Calculations on Li10Co2O7 in I-4m2 with r2SCAN yield a magnetization M of 0.00 μB per atom.

Calculations on Cs2LiMnCl6 in I4/mmm with r²SCAN+U yield a site magnetic moment (max.) of 3.82 μ_B, a volume magnetization μ0M of 0.17 T and an energy gain of the FM state over the most stable alternative spin configuration of 5 meV per magnetic atom.

Calculations on Co5O8 in R-3m with r²SCAN+U yield a site magnetic moment (max.) of 2.36 μ_B, a volume magnetization μ0M of 0.00 T and an energy gain of the FM state over the most stable alternative spin configuration of -25 meV per magnetic atom.

With PBE, we obtain for Ta7Ge in Im-3m a magnetization M of 0.00 μB per atom.

With r²SCAN+rVV10, we obtain for K2ThCl6 in I4/mmm a mean atomic volume of 33.0 Å3/atom.

With r2SCAN, we obtain for RuIrO4 in Cmmm (remark: the magnetic order is undecided) a magnetization M of 0.00 μB per atom.

With r2SCAN, we obtain for B3AsS2 in R3m a mean atomic volume of 14.2 Å3/atom.

Calculations on Y2Mn3Cu in P63/mmc with r²SCAN+rVV10 yield a heat of formation of -0.08 eV per atom.

Calculations on RuRh in P-6m2 with PBE yield a heat of formation of 0.03 eV per atom.

Calculations on paraelectric hexagonal YMnO3 in P63/mmc with r²SCAN+U yield a site magnetic moment (max.) of 3.24 μ_B, a volume magnetization μ0M of 0.00 T and an energy gain of the FM state over the most stable alternative spin configuration of -3 meV per magnetic atom. Experimentally, YMnO3 (hexagonal ferroelectric, P63cm) has an ordered moment of 3 μB (for Mn, neutron diffraction). Experimentally, YMnO3 (hexagonal, P63cm) has a saturation moment per atom of 0.04 μB (in a saturating field, average per Mn over oxygen-deficient strained film on Al2O3 with coexisting ferromagnetic and antiferromagnetic regions, SQUID magnetometry).

With r2SCAN, we obtain for TlSrBr3 in Pnma a heat of formation of -1.84 eV per atom.

Calculations on hafnium triselenide (HfSe3) in P21/m with r²SCAN+D3 yield a magnetization M of 0.00 μB per atom.